Computed values

the Ru-Ni-Al compound RuNi4Al5 (#123) was studied in LAK, where its density of states within about 0.2 eV of the Fermi energy equals 0.476 states/eV per atom.

Within DFT (r2SCAN), Ca2In3Cu2 (C2/m) (on the lattice of Ca2Mg3Cu2) is found to have a ⟨d_NN⟩ of 2.825 Å and an average distance from the In site to its first coordination shell of 3.118 Å.

the calcium magnesium vanadium oxide CaMgV2O7 (#5) was studied in PET-OMAD-S (machine-learned potential), where its volume per atom equals 13.2 Å³/atom. In experiments on CaMgV2O7 (P21/c), the volume is 12.36 Å³/atom (diffraction).

the Mn-Co-Al-Cd compound MnCo4Al2Cd (#47) was studied in mBEEF (remark: doubtful: it includes the strain energy of another functional's geometry), where its heat of formation equals -0.23 eV per atom.

Within hybrid DFT (HSE06), TiNbSi4 (C2/m) is found to have a density of states within about 0.4 eV of the Fermi energy of 0.314 states/eV per atom.

Within PBEsol+DMFT, the Ag-Ni-In compound AgNi8In3 (#160) (on the lattice of AgCu8In3) is found to have a largest screened d-shell local moment in the paramagnetic phase of 0.257 Bohr magnetons, a largest equal-time local magnetic moment of any d shell of 1.024 Bohr magnetons and a QP mass enhancement of 2.027.

Within DFT (PBEsol), AcFeO6Cl (#149) is found to have a heat of formation of -1.21 eV per atom.

Within AM05, the Co-Pt-Ni compound Co2PtNi3 (#156) (-2.4% biaxial strain in the (0001) plane) is found to have a density of states within about 0.2 eV of the Fermi energy of 1.179 states/eV per atom, a near-E_F spin polarization of -70.52 % and a largest atomic spin magnetic moment of 1.717 Bohr magnetons.

the Mg-Au-Pb compound Mg4Au3Pb (#166) was studied in mBEEF, where its calculated band gap equals 0.00 eV.

Mn2HfTeO8 (Cmmm) (spins alternating (001) planes) was studied in DFT (PBEsol), where its largest atomic spin magnetic moment equals 3.424 Bohr magnetons.

the Co-Pt-Ni compound Co4PtNi3 (#12) (-2.25% biaxial strain in the (100) plane, other dimensions held) was studied in DFT (r2SCAN), where its density of states within about 0.2 eV of the Fermi energy equals 0.996 states/eV per atom, its near-E_F spin polarization equals -70.33 % and its largest atomic spin magnetic moment equals 1.916 Bohr magnetons.

Within r2SCAN+D3(BJ), CCl4 (Cmc21) is found to have an electron effective mass of 2.36 m_e.

LiSr2AuO4 (P4/mmm) (+2% biaxial strain in the (001) plane, other dimensions held) was studied in TASK, where its electron effective mass equals 1.43 m_e.

the magnesium tin telluride Mg2SnTe3 (#164) was studied in DFT (r2SCAN), where its heat of formation equals -0.72 eV per atom.

Within DFT (PBEsol), the Ni-In compound Ni2In (#227) is found to have a volume per atom of 13.4 Å³/atom. When Ni2In (P63/mmc) is measured, the volume is 12.97 Å³/atom (diffraction).

Within DFT (r2SCAN), the Mn-Fe-Pd compound Mn2Fe2Pd3 (#44) (remark: doubtful: it relaxed to a cell whose proportions differ from the given one's by over 8%) is found to have a density of states within about 0.2 eV of the Fermi energy of 0.486 states/eV per atom, a near-E_F spin polarization of -40.66 % and a largest atomic spin magnetic moment of 3.979 Bohr magnetons.